Calculations on L10 FePt ((001)-plane biaxial strain: +0.5%) with LDA (VWN) yield a net magnetic moment of 1.58 μB/atom. When unstrained FePt (P4/mmm) is measured, the net moment is 1.7 μB/atom.
With PBE+U, we obtain for RbBe3CoF9 (space group P-6c2) a lattice constant a of 6.795 Å and a lattice constant c of 9.773 Å.
Calculations on HfSnS2Se2 (space group P3m1) (-1.5% [11-20] uniaxial strain) with SevenNet-l3i5+D3(BJ) (machine-learned potential) yield an energy relative to the unstrained cell of 1.567 meV/atom and a uniaxial stress, positive in tension of -1.414 GPa.
Calculations on ordered Sc0.75In0.25N (space group R-3m) with GGA-PBE yield an elastic Debye temperature of 694.0 K.
With Tersoff (force field), we obtain for Ge (space group I4/mmm) a shear modulus (Hill average) of 42.10 GPa, a Young's modulus (Hill average) of 104.8 GPa, an elastic constant C11 of 127.5 GPa, an elastic constant C12 of 43.30 GPa, an elastic constant C13 of 23.06 GPa and an elastic constant C33 of 185.4 GPa. As measured, Ge (Fd-3m) has a shear modulus of 52 GPa (300 K, sqrt(C44(C11-C12)/2) from single-crystal constants). As measured, Ge (diamond, Fd-3m) has a Young's modulus of 137.1 GPa (single crystal, in the (111) plane).
Calculations on ordered In0.2Ga0.8As0.4Sb0.6 (space group R3m) ((0001)-plane biaxial strain: +2%) with PET-OMat-S (machine-learned potential) yield an energy relative to the unstrained cell of 7.406 meV/atom and a mean in-plane stress, positive in tension of 1.993 GPa.
Calculations on ordered Ta1.5Nb0.5O5 (space group Pm) ((001)-plane biaxial strain: +1.2%) with DFT-LDA yield a computed smallest direct gap of 2.803 eV.
With optB88-vdW, we obtain for ZrTa3Si2 (space group Pmc21) ((001)-plane biaxial strain: +3%) a density of states within about 0.4 eV of the Fermi level of 0.619 states/eV per atom.
With HSE, we obtain for ordered Hf0.25Ti0.75O2 (space group Cm) ((001)-plane biaxial strain: +3.6%) a computed smallest direct gap of 4.015 eV.
Calculations on an ultrathin sheet of Ga2SeTe2 (lattice parameters set to Sc2SeTe2 values) with revPBE yield a work function of 5.27 eV.
Calculations on HfSi3C4 (space group R3m) with PET-OMAD-S+D3(BJ) (machine-learned potential) yield a formation energy of -0.12 eV/atom.
With PET-OMAD-S (machine-learned potential), we obtain for Ti3VWC5 (space group R3m) an elastic constant C44 of 185.9 GPa, a Poisson's ratio (Hill average) of 0.257, a longitudinal speed of sound in a polycrystal of 8.073 km/s, a transverse speed of sound in a polycrystal of 4.620 km/s and an elastic Debye temperature of 716.1 K.
With GGA-PBEsol, we obtain for Mn (space group Im-3m) (remark: not the ground state) a net magnetic moment of 0.76 μB/atom.
Calculations on LuTaO4 (space group Cmmm) with SCAN (remark: doubtful) yield a hole mass (harmonic mean over directions) of 1.451 m_e.
Calculations on Co2PtNiSi4 (space group Pm) (+1.2% [010] uniaxial strain) with GGA-PBEsol yield a density of states within about 0.2 eV of the Fermi level of 0.226 states/eV per atom, an energy relative to the unstrained cell of 0.454 meV/atom and a uniaxial stress, positive in tension of 1.513 GPa.
Calculations on Cd2Ge2SSeTe2 (space group Pmm2) with r²SCAN yield a formation energy of -0.31 eV/atom.